Simulation summary

compound	space group	observed	functional	calculated band gap [eV]
YCoTeO₆	P3̄1c	-	r2SCAN+U	3.2
ScSe₅	Cmcm	-	r2SCAN+rVV10	0.0
La6Cu6O17	C2/m	-	DFT-r2SCAN	0.0
SrLaAl₃O₇	Cmm2	-	DFT-r2SCAN	5.1
BaYSi₄N₇	P6₃mc	optical gap 4.9 eV (for creating an exciton, at an unstated temperature, by diffuse reflectance)	DFT-r2SCAN	3.5
AsSe₂	C2/m	-	r2SCAN+rVV10	0.7
MgHgTe2	I-42d	-	r2SCAN+rVV10	1.3
rock-salt AgBr	Fm-3m	band gap 2.7 eV (rock-salt)	DFT-r2SCAN	1.3